Computed values

Calculations on P substituting for O in zircon-type LuVO4 (space group I41/amd) (12.5% P) with DD-r²SCANH yield a theoretical largest energy gap near the Fermi level of 2.495 eV, a theoretical energy separation between the highest filled and lowest empty states of 2.495 eV, a net magnetic moment of the simulation cell (spin only) of 1 μB and a highest spin moment of any atom of 0.427 μB. Experimentally, LuVO4 (I41/amd) has an optical gap of 3.76 eV (at an unstated temperature, by optical absorption, on a single crystal).

With DFT-r2SCAN, we obtain for PdPtNiTe₆ (space group P312) an atomic volume of 24.8 Å3/atom.

With AM05, we obtain for a neutral Mg antisite on the P site in a sheet of CaMgP₂Se₆ (30-atom cell) (remark: doubtful) an electron work function of 5.88 eV.

With DFT-PBEsol, we obtain for Ru₆Co₈CuAg (space group P1) a density of states N(E) averaged over approximately E_F ± 0.4 eV of 1.173 states/eV per atom, a spin polarization near the Fermi level of -16.22 %, a highest spin moment of any atom of 1.589 μB and an enthalpy of mixing ΔH_mix from the Cm end members Ru₃Co₄Ag and Ru₃Co₄Cu of 2.808 meV per atom.

Calculations on Si₈CGe₇ (space group Pm) with DFT-HSE06 yield a density of states N(E) averaged over approximately E_F ± 0.4 eV of 0.035 states/eV per atom.

With DFT-PBEsol, we obtain for a Hg atom occupying an Al lattice site in WMo₂Al (space group Fm3̄m) (12.5% Hg) a density of states N(E) averaged over approximately E_F ± 0.4 eV of 0.822 states/eV per atom.

With DFT-r2SCAN, we obtain for Hf₃Zr₂CN₄ (space group I4mm) a single-crystal elastic constant C33 of 547.5 GPa, a single-crystal elastic constant C44 of 147.8 GPa, a VRH Poisson's ratio of 0.233, a longitudinal wave speed c_L in a polycrystal of 6.753 km/s, a polycrystalline transverse sound velocity of 3.986 km/s and a θ_D from elastic constants of 574.6 K.

Calculations on the (110) surface plane of BaSrAgBi (space group F4̄3m) (8.6 Å film) with DFT-PBEsol yield a surface energy of 0.51 J/m2.

Calculations on TiTa₂V₃C₃ (space group P3m1) with WC yield a density of states N(E) averaged over approximately E_F ± 0.4 eV of 0.651 states/eV per atom.

With DFT-r2SCAN, we obtain for the (100) surface plane of Ag₄Cu (space group Cmcm) (4.0 Å film) an electron work function of 4.45 eV.

With DFT-HSE06, we obtain for ordered Hf₀.₅Ti₁.₅Ge (space group Fmm2) a theoretical band gap E_g of 0.00 eV.

With DFT-PBEsol, we obtain for a W atom occupying an Al lattice site in A15 Mo₃Al (1 in 8) a ΔE_sub of 1.70 eV.

With r²SCAN+rVV10, we obtain for ordered Mo₀.₅W₀.₅O₃ (space group P1̄) an E_form of -2.18 eV/atom.

Calculations on the (101) surface plane of Rh₃BSn (space group P4/mbm) (10.2 Å film) with DFT-HSE06 (remark: doubtful: it includes the strain energy of another functional's geometry) yield a surface energy of 2.10 J/m2.

Calculations on a neutral Au-site vacancy in AuCu₇ (space group Fm3̄m) (32-atom cell, Cu-rich) with DFT-r2SCAN yield an energy of formation of 1.39 eV.

With DFT-PBEsol, we obtain for the (001) surface plane of NiAu₂ (space group C2/m) (13.4 Å film) a density of states N(E) averaged over approximately E_F ± 0.2 eV of 0.898 states/eV per atom, a spin polarization near the Fermi level of -40.90 % and a highest spin moment of any atom of 0.324 μB.

Calculations on KHgC₂N₂I (space group Cmcm) with DFT-r2SCAN yield a cell parameter a of 4.445 Å, a b-axis lattice constant of 16.22 Å and a cell parameter along the c axis of 9.686 Å.

With DFT-HSE06, we obtain for the (100) surface of MoCoNi2Si5 (space group I-4m2) (3.8 Å film) a theoretical band gap E_g of 0.00 eV.

Calculations on Mo₄Al₃SiGe₄ (space group Imm2) with DFT-r2SCAN yield an E_form of -0.21 eV/atom.

Calculations on the (100) surface plane of TiWO₃ (space group C2/m) (5.2 Å film) with DFT-PBEsol yield an electron work function of 4.73 eV.

Calculations on the (0001) surface of Ni3Fe (space group P63/mmc) (8.0 Å film) with r²SCAN+rVV10 yield a magnetic moment of 1.32 μB per atom.

With DFT-r2SCAN, we obtain for a neutral Pt vacancy (site 3 of 4) in YZr2Pt9 (space group P4/mmm) (24-atom cell) an average displacement of first-nearest-neighbor atoms away from the defect site of -0.025 Å and a greatest distance moved by any host atom of 0.045 Å.

With DFT (LDA), we obtain for Hf₆In₂N (space group P3̄m1) a density of states N(E) averaged over approximately E_F ± 0.2 eV of 1.020 states/eV per atom.

With MS-PBEl, we obtain for a sheet of WMoS4 (space group Pc) (2 layers) a harmonic average of the effective mass of holes over crystal directions of 1.229 m0.